When a Ga_{Al}⁰ center (site 2 of 2) in Al₂GaInSb₄ in Amm2 (32 atoms/cell) is calculated with r2SCAN+D4, the calculated largest spacing between adjacent energy levels near the Fermi level is 0.754 eV and the calculated HOMO-LUMO gap is 0.754 eV.

We ran DFT (PBEsol) on the (001) surface of Au₆Pd₂Cr in C2/m (18.2 Å slab) (remark: not the ground state) and found that its density of states within about 0.2 eV of the Fermi energy is 0.536 states/eV per atom, its spin polarization ratio near the Fermi energy is 36.30 % and its maximum local spin moment is 3.448 Bohr magnetons.

When Ba substituting for K (10-fold site) in K3PdH5 in P4/mbm (1 in 12) is calculated with r2SCAN meta-GGA, the total spin moment m_s of the cell is 1 Bohr magnetons and the maximum local spin moment is 0.074 Bohr magnetons.

When Pt5B2 in C2/c is calculated with PET-OMat-S (machine-learned potential), the G_Hill is 35.81 GPa, the E_Hill is 102.0 GPa, the Poisson's ratio from the Hill-averaged bulk and shear moduli is 0.424, the longitudinal sound velocity v_l (polycrystalline) is 3.961 km s⁻¹, the speed of sound (shear waves, polycrystal) is 1.438 km s⁻¹ and the Debye temperature from elastic constants is 203.4 K.

When the (101̄0) surface of strontium telluride in P6₃/mmc (11.9 Å slab) is calculated with DFT-LDA, the E_vac − E_CBM is 3.6 eV. As measured, SrTe (Fm-3m) has an electron affinity of 2.4 eV (temperature dependence of conductivity and thermionic emission).

We ran PET-OMAD-S (machine-learned potential) on a V_{Se}⁰ center (next to 1 Cd and 3 Mg) in Cd₄Mg₂S₃Se₃ in P3m1 (48-site supercell, all Δμ = 0 relative to the elemental phases) and found that its defect formation energy is 3.2 eV.

When the (001) surface of Mg2CuAs2O8 in P-1 (18.6 Å film) is calculated with HLE16, the maximum local spin moment is 0.511 Bohr magnetons.

We ran DFT (PBEsol) on a V_{Ca}⁰ center in Ir₄Ca₃Ge₄ in I4̄3m (33-site supercell, all Δμ = 0 relative to the elemental phases) and found that its defect formation energy is 2.7 eV.

We ran r2SCAN meta-GGA on Sr4FeCo3N8 in Cm and found that its mass density is 5.193 g cm⁻³, its mean nearest-neighbour (NN) spacing is 1.950 Å, its unit-cell edge length a is 10.98 Å, its lattice parameter b is 5.519 Å, its c is 7.339 Å and its conventional unit-cell parameter β is 90.29 °.

We ran HISS+SOC on the (010) surface of ZrBa₂Li₂S₅ in C2/m (4.0 Å slab) (remark: doubtful: it includes the strain energy of another functional's geometry) and found that its specific surface energy is 0.5 J/m^2.

When a V_{Se}⁰ center (next to 4 Pd) in CuPd₅Se₈ in I4̄m2 (28 atoms/cell) is calculated with r2SCAN meta-GGA, the density of states within about 0.4 eV of the Fermi energy is 0.486 states/eV per atom.

We ran r2SCAN+SOC on an Al_{Zn} center (next to 2 Zn) in GaZn₃Sr₃ in P1̄ (on 1 of 12 sublattice sites) and found that its density of states within about 0.4 eV of the Fermi energy is 0.616 states/eV per atom.